Simulation summary

Calculations on half-Heusler HfNiPb with DFT-PBE yield a volume of 19.9 Å³ per atom. With SevenNet-0 (machine-learned potential), we obtain for LiNbO3-type LiTaO3 a volume of 10.9 Å³ per atom. As measured, it has a volume of 10.56 Å³/atom (diffraction). Calculations on TaNbO5 in P2_1/m, monoclinic with DFT-PBEsol yield a volume of 13.8 Å³ per atom. With PET-OMat-S (machine-learned potential), we obtain for Ta4HfNbC6 in Cmmm, orthorhombic a volume of 11.4 Å³ per atom.